First-principles data

Task: estimate the DFT-PBE result for Na2In2GeS6 (Cc) (uniaxial strain ∥ [100]: +0.75%).
Answer: mean electron effective mass 0.29 electron masses

Task: estimate the GFN1-xTB (tight binding) result for Si-II (+2% biaxial strain parallel to (001), zero out-of-plane strain).
Answer: lowest optical phonon at the zone centre (negative if imaginary) 129.4 cm⁻¹

Q: What does PET-OMAD-S+D3(BJ) (machine-learned potential) give for Bi2Te3 (R-3m) ((0001) plane strained biaxially by -0.8%)?
A: The volume is 31.3 Å³ per atom.
In experiments on unstrained Bi2Te3 (R-3m), the volume is 33.87 Å³/atom (diffraction).

Q: What does WC give for InAu3O2 (Pmma) (remark: doubtful: it includes the strain energy of another functional's geometry)?
A: The formation energy is -0.04 eV per atom.

Q: What does DFT-PBEsol give for BiSbSTe2 (R3m)?
A: The computed band gap is 0.00 eV.

Task: estimate the GFN1-xTB (tight binding) result for ordered Ge0.3Si0.7 (Cm) (uniaxial strain ∥ [100]: -1.2%).
Answer: volume 22.5 Å³ per atom

Q: What does DFT-PBEsol give for ScBi2FeO6 (R3) ((0001) plane strained biaxially by +2%)?
A: The strain normal to the (0001) plane is -1.595 %.

Q: What does MACE-MPA-0 (machine-learned potential) give for NaHgAs3O6 (R3) (remark: without LO-TO splitting)?
A: The highest zone-center phonon frequency is 772 cm⁻¹.